SnCdO2 (space group Cm); LDA (remark: doubtful: it includes the strain energy of another functional's geometry); formation energy -1.31 eV/atom
TiAgCu2 (space group Fm-3m); SCAN (remark: doubtful: it includes the strain energy of another functional's geometry); formation energy -0.01 eV/atom
YCu4In (space group F-43m); RPBE; formation energy -0.27 eV/atom
TiPt7Si8 (space group Pm); MACE-MPA-0 (machine-learned potential); formation energy -0.67 eV/atom
GeV2C2Sn (space group P3m1); LDA; formation energy 0.50 eV/atom
HfSiC2 (space group Pmm2); LDA; formation energy 0.38 eV/atom
Pb5GeSi2 (space group Cm); r2SCAN; formation energy 0.33 eV/atom
ScAu2 (space group I4/mmm); PBE; formation energy -0.83 eV/atom [measured: formation enthalpy = -250.2 kJ/mol (high-temperature direct synthesis calorimetry)]